Computed values

r2SCANh predicts that Cs₂PbPdCl₆ [No. 225] has a calculated VBM–CBM gap of 1.57 eV.
r2SCAN+rVV10 predicts that In₃Te₄ [No. 166] has a calculated VBM–CBM gap of 0.00 eV.
HSE06 hybrid DFT gives PbReO₄Cl [No. 176] a calculated VBM–CBM gap of 4.21 eV.
r2SCAN meta-GGA predicts that EuOS [No. 64] has a calculated VBM–CBM gap of 0.00 eV.
r2SCAN meta-GGA gives Ta₃Ni₄ [No. 139] a calculated VBM–CBM gap of 0.00 eV.
r2SCAN+U gives CoMnF₆ [No. 14] a calculated VBM–CBM gap of 1.67 eV.
DFT (PBE) predicts that KLuSe₂ [No. 166] has a calculated VBM–CBM gap of 1.99 eV.
HSE06 hybrid DFT predicts that PbSnTe₂ [No. 26] has a calculated VBM–CBM gap of 0.62 eV.
DD-r2SCANH predicts that Si₇O₂N₇H₃ [No. 1] has a calculated VBM–CBM gap of 8.57 eV.
HSE06 hybrid DFT gives HgCdP₄N₈ [No. 5] a calculated VBM–CBM gap of 2.99 eV.
r2SCAN+D4 predicts that SbCl₂F [No. 40] has a calculated VBM–CBM gap of 4.43 eV.
DD-RSH-CAM with spin-orbit coupling predicts that α-ZnAl₂S₄ has a calculated VBM–CBM gap of 3.84 eV. When it is measured, the band gap is 3.42 eV (spinel).
r2SCAN+U predicts that MnV3O5 [P-1] has a calculated VBM–CBM gap of 0.00 eV.
DFT (PBE) predicts that TmIn [No. 221] (remark: 4f levels left out) has a calculated VBM–CBM gap of 0.00 eV.
r2SCAN+U predicts that CsCuCoF₆ [No. 15] has a calculated VBM–CBM gap of 0.57 eV.
HSE06 hybrid DFT gives Ca₂PbO₄ [No. 55] a calculated VBM–CBM gap of 2.78 eV. As measured, it has a band gap of 2.94 eV (orthorhombic, powder).
r2SCAN meta-GGA predicts that ReAlSi [No. 107] (nonmagnetic calculation) has a calculated VBM–CBM gap of 0.43 eV.
r2SCAN+rVV10 predicts that YCCl [No. 12] has a calculated VBM–CBM gap of 0.00 eV. Measurements on YCCl (C2/m) find a band gap of 0 eV (a metal, no gap).
HSE06 hybrid DFT predicts that ZrRhBi [No. 216] has a calculated VBM–CBM gap of 1.36 eV.
HSE06 hybrid DFT predicts that Ca₂SBr₂ [No. 194] has a calculated VBM–CBM gap of 4.62 eV.
r2SCAN meta-GGA predicts that TaB2 [P-6m2] has a calculated VBM–CBM gap of 0.00 eV. When TaB2 (P6/mmm) is measured, the band gap is 0 eV (metallic, no gap).
HSE06 with spin-orbit coupling predicts that KLiBi₂Te₄ [No. 166] has a calculated VBM–CBM gap of 0.63 eV.
HSE06 hybrid DFT gives CsAs₃O₆ [No. 164] a calculated VBM–CBM gap of 3.41 eV.
DFT (PBE) predicts that Cs₆PdPt₂ [No. 63] has a calculated VBM–CBM gap of 1.17 eV.